{"compound": "monoclinic Ba2BiTaO6", "system": "+3% biaxial strain in the (010) plane, other dimensions held", "method": "r2SCAN", "remark": "doubtful: two programs disagree under PBEsol", "energy relative to the unstrained structure [meV atom⁻¹]": 24.99}
{"compound": "RhPtNiGa", "space_group": "#216", "system": "+0.75% biaxial strain in the (110) plane", "method": "PBEsol", "density of electronic states g(E) within roughly 0.2 eV on either side of the Fermi level [states/eV per atom]": 1.149, "average electron speed at the Fermi level [10⁵ m/s]": 1.912, "spin polarization near EF [%]": -63.94, "largest single-site spin moment (m_max) [μB]": 0.575, "magnetocrystalline anisotropy per atom (positive favours an easy axis over an easy plane) [meV atom⁻¹]": 0.008, "magnetocrystalline anisotropy energy density (positive for an easy axis) [MJ/m³]": 0.091}
{"compound": "TiNi4Sn3", "space_group": "#139", "method": "MACE-MPA-0 (machine-learned potential)", "atomic volume [A^3/atom]": 15}
{"compound": "Li2MoF6", "space_group": "P312", "system": "-1% biaxial strain in the (0001) plane", "method": "PET-OMat-S (machine-learned potential)", "energy relative to the unstrained structure [meV atom⁻¹]": 0.667, "avg. in-plane stress (+ = tension) [GPa]": -0.910}
{"compound": "BaHfAs2O8", "space_group": "#164", "system": "on the lattice of BaHfP2O8", "method": "AM05", "remark": "doubtful", "directionally averaged hole effective mass (harmonic mean) [mₑ]": 2.286}
{"compound": "SnTaO3", "space_group": "C2", "method": "r2SCAN", "cell length a [Å]": 5.320, "b [Å]": 9.185, "length of lattice vector c [Å]": 7.054, "mass density [g cm⁻³]": 6.886, "⟨dNN⟩ [Å]": 2.033, "interaxial angle β in the conventional cell [°]": 103.4}
{"compound": "Co3Ge", "space_group": "#194", "method": "r2SCAN+rVV10", "net spin moment [μB/atom]": 1.1}
{"compound": "Hf3GeO8", "space_group": "#65", "method": "r2SCAN", "mass density [g cm⁻³]": 9.819, "⟨dNN⟩ [Å]": 2.127, "cell length a [Å]": 7.070, "b [Å]": 9.993, "length of lattice vector c [Å]": 3.524, "average nearest-neighbor distance at the 8-coordinate Ge site [Å]": 2.110}
{"compound": "AgHg2AlSe2S2", "space_group": "#1", "method": "PBEsol", "formation enthalpy [eV/atom]": -0.4}
{"compound": "TaCu3", "space_group": "P-6m2", "method": "PET-OMat-S (machine-learned potential)", "remark": "without LO-TO splitting", "maximum zone-center phonon frequency (no LO-TO splitting) [cm⁻¹]": 231}
{"compound": "Hf2S2TeSe", "space_group": "Imm2", "system": "on the lattice of Re2S2TeSe", "method": "r2SCAN", "density of electronic states g(E) within roughly 0.4 eV on either side of the Fermi level [states/eV per atom]": 0.188}
{"compound": "MgNiGaO4", "space_group": "Imma", "system": "+0.5% biaxial strain in the (100) plane", "method": "r2SCAN", "cell length a [Å]": 5.808, "b [Å]": 5.934, "length of lattice vector c [Å]": 8.063, "mass density [g cm⁻³]": 5.180, "⟨dNN⟩ [Å]": 1.897, "shortest bond length from Mg to its first coordination sphere [Å]": 2.029}
{"compound": "ordered In0.75Ga0.25As", "space_group": "#139", "system": "+1.6% biaxial strain in the (001) plane", "method": "PBEsol", "atomic volume [A^3/atom]": 22}
{"compound": "ZrTi2N", "space_group": "Cmmm", "method": "PET-OMAD-S (machine-learned potential)", "formation enthalpy [eV/atom]": -1.1}
{"compound": "silicon diphosphate", "space_group": "#176", "system": "+2% biaxial strain in the (0001) plane", "method": "LDA", "computed lowest direct bandgap [eV]": 5.832}
{"compound": "GaBAs2", "space_group": "#115", "method": "PBEsol", "shear modulus (VRH average) [GPa]": 67.06, "E_Hill [GPa]": 163.5, "elastic constant C11 [GPa]": 193.9, "elastic constant C12 [GPa]": 29.32, "elastic constant C13 [GPa]": 61.86}
{"compound": "Be2Hg3S4Se", "space_group": "#44", "method": "HSE06", "computed lowest direct bandgap [eV]": 1.409}
{"compound": "Al5B2P5As2", "space_group": "Imm2", "method": "r2SCAN", "mass density [g cm⁻³]": 2.965, "⟨dNN⟩ [Å]": 2.257, "cell length a [Å]": 3.683, "b [Å]": 3.696, "length of lattice vector c [Å]": 37.96, "average nearest-neighbor distance at the 4-coordinate Al site [Å]": 2.354}
{"compound": "carbon bisulfide", "space_group": "#136", "method": "r2SCAN+D3(BJ)", "remark": "doubtful", "electron band mass [mₑ]": 1.51}
{"compound": "K4MgAsP", "space_group": "#160", "method": "PET-OMat-S (machine-learned potential)", "elastic constant C44 [GPa]": 6.41, "isotropic Poisson ratio (VRH)": 0.265, "polycrystalline longitudinal elastic wave velocity vl [km/s]": 3.797, "polycrystalline transverse sound velocity [km/s]": 2.149, "elastic Debye temperature θD [K]": 210.7}
{"compound": "RaPtCl6", "space_group": "#166", "method": "LDA", "onset of the high-absorption region (α ≥ 10/μm) [eV]": 2.377, "optical reflectivity at a wavelength of 589 nm [%]": 21.29, "RI at 589 nm": 2.704, "extinction coefficient at 589 nm": 0.149, "RI at 193 nm": 2.026, "extinction coefficient at 193 nm": 0.473}
{"compound": "Ti2Sn", "space_group": "#194", "system": "-3% uniaxial strain along [11-20]", "method": "PBEsol", "atomic volume [A^3/atom]": 18, "lab value": "unstrained Ti2Sn (P63/mmc): volume 17.81 Å³/atom (diffraction)"}
{"compound": "GaAl3SbPAs2", "space_group": "#44", "system": "Imm2 order with 100% unlike pairs", "method": "PBEsol", "electron band mass [mₑ]": 0.12}
{"compound": "ZrAu3", "space_group": "Pmmn", "system": "+1.5% biaxial strain in the (010) plane", "method": "HSE06", "atomic volume [A^3/atom]": 18}